PBEsol predicts that ScSbSeTe2 (P21/m) (-1.5% biaxial strain in the (001) plane) has a hole effective mass mh* harmonically averaged over directions of 0.542 mₑ.

r2SCAN predicts that Ta4WMo3N8 (C2/m) (+0.75% (010) biaxial strain) has a unit-cell parameter a of 11.66 Å, a b of 5.803 Å, a unit cell dimension c of 4.969 Å, a crystallographic density Dx of 12.91 g/cm3, a mean distance to the closest neighbouring atom of 2.201 Å and a smallest first-neighbour distance of molybdenum of 2.211 Å.

PBEsol+D3 predicts that Mg5ZnO6 (C2/m) (-2% (001) biaxial strain) has an E_strain of 9.468 meV per atom and a mean biaxial stress (tension positive) of -8.222 GPa.

MACE-MPA-0 (machine-learned potential) gives B1 LaAs (+1% [110] uniaxial strain) (remark: without LO-TO splitting) a highest optical phonon frequency at Γ of 122 cm-1.

r2SCAN0 predicts that YIn3Ga2N6 (P3m1) has a calculated band-gap energy of 2.81 eV.

PBE+U gives NaLi3Ni4O8 (C2/m) a largest local spin magnetic moment μ_spin of 1.750 μ_B.

PBEsol predicts that Ga6NP5 (C222) has an atomic volume of 18.7 Å^3/atom.

HSE06@PBE gives SiO2 (Ima2) (-1% uniaxial strain along [100]) a calculated minimum direct energy gap of 7.679 eV. Experiment gives unstrained SiO2 (P42/mnm) an optical gap of 8.75 eV (single crystal, 290 K, optical absorption threshold).

HSE06 predicts that Sc2InAlN4 (P4/mmm) (-1.5% [001] uniaxial strain) has a calculated band-gap energy of 2.00 eV.

PET-OMat-S (machine-learned potential) gives GaAlB2N4 (P3m1) (remark: doubtful: it includes the strain energy of another functional's geometry) an E_form of -0.29 eV atom⁻¹.

HSE06 gives a nanosheet of AsNbTe4 (remark: doubtful: this k-mesh is coarse for a metal) a work function of 4.68 eV.

MACE-MPA-0 (machine-learned potential) gives perovskite LaInO3 (-0.75% [010] uniaxial strain) an atomic volume of 14.4 Å^3/atom. In the lab, unstrained LaInO3 (Pnma) shows a volume of 13.97 Å³/atom (295 K, diffraction).

PBE gives Ti4Ru5Ni (P4/mmm) (-1.5% (110) biaxial strain) a calculated band-gap energy of 0.00 eV.

LDA predicts that InGaSSe (P-6m2) has a calculated minimum direct energy gap of 0.609 eV.

rev-vdW-DF2 gives 6R-TaSe2 (initial space group R3m, form 2) (remark: doubtful: it includes the strain energy of another functional's geometry) an E_form of -0.81 eV atom⁻¹.

PBEsol gives ScZrCo2In (Cmmm) (5 GPa) a density of states within about 0.2 eV of the Fermi energy of 0.957 states/eV per atom.

PBEsol predicts that Hg (C2/m) (remark: doubtful: it includes the strain energy of another functional's geometry) has an energy relative to the P6/mmm phase of 33.24 meV per atom.

LDA predicts that SbNi2AlO6 (R3) (+2% (0001) biaxial strain) has a magnetic moment per atom of 0.00 μB/atom.

rev-vdW-DF2 predicts that Nb3Sb (Pm-3n) has a density of states within about 0.2 eV of the Fermi energy of 0.589 states/eV per atom.

PBE gives WMoN2 (P-3m1) (at 16 GPa) a unit-cell parameter a of 2.812 Å, a unit cell dimension c of 5.690 Å, a crystallographic density Dx of 13.12 g/cm3, a mean distance to the closest neighbouring atom of 2.157 Å, a smallest first-neighbour distance of molybdenum of 2.162 Å and a maximum first-shell Mo–neighbour separation r_max of 2.162 Å.

PBEsol predicts that VZr2TaSi4 (Pmmm) has a calculated band-gap energy of 0.00 eV.

PBE0 gives Gd2O3 (P-3m1) (on the lattice of La2O3) a largest local spin magnetic moment μ_spin of 6.852 μ_B.

PBE+D3(BJ) predicts that BiSbSeTe2 (C2/m) (C2/m order with 56% unlike pairs) has a unit-cell parameter a of 19.80 Å, a b of 4.236 Å, a unit cell dimension c of 7.347 Å, a crystallographic density Dx of 7.224 g/cm3, a mean distance to the closest neighbouring atom of 2.991 Å and an angle between the a and c axes of the conventional cell of 97.08 deg.

r2SCAN gives a nanosheet of CdI2 a me* of 0.48 mₑ.

PBE predicts that WMoO6 (P21) (-1% (001) biaxial strain) has an atomic volume of 14.4 Å^3/atom.

SevenNet-0 (machine-learned potential) predicts that Hf2ZrTiN4 (C2/m) (+3% shear strain between [001] and [010]) has an E_strain of 3.524 meV per atom and a τ_shear of 3.316 GPa.

MACE-MPA-0 (machine-learned potential) gives YAlInN3 (P3m1) a GH of 68.02 GPa, a Young's modulus E in the Hill approximation of 179.6 GPa, an elastic modulus C11 of 277.7 GPa, an elastic modulus C12 of 135.1 GPa, an elastic modulus C13 of 89.62 GPa and an elastic modulus C33 of 310.7 GPa.

PBEsol predicts that BaSnN2C2S2Cl2 (Pm) has a unit-cell parameter a of 5.780 Å, a b of 4.341 Å, a unit cell dimension c of 8.632 Å, a crystallographic density Dx of 3.452 g/cm3, a mean distance to the closest neighbouring atom of 1.900 Å and an angle between the a and c axes of the conventional cell of 100.3 deg.

MACE-MPA-0 (machine-learned potential) gives Mn2FeCo (Pmm2) (+1% [001] uniaxial strain) an E_strain of 0.913 meV per atom and an axial stress under uniaxial loading (tensile positive) of 2.747 GPa.

MACE-MPA-0 (machine-learned potential) predicts that Ga2AsBi (P3m1) has a bulk modulus B of 42 GPa.

WC predicts that PbMgSeTe (P3m1) (1.5 GPa) has a calculated band-gap energy of 0.79 eV.

PBE gives fluorite-type Al2Cu (-3% (001) biaxial strain) a density of states within about 0.2 eV of the Fermi energy of 0.283 states/eV per atom, a mean Fermi velocity ⟨vF⟩ of 10.97 10⁵ m/s, an E_strain of 16.33 meV per atom and a mean biaxial stress (tension positive) of -5.353 GPa.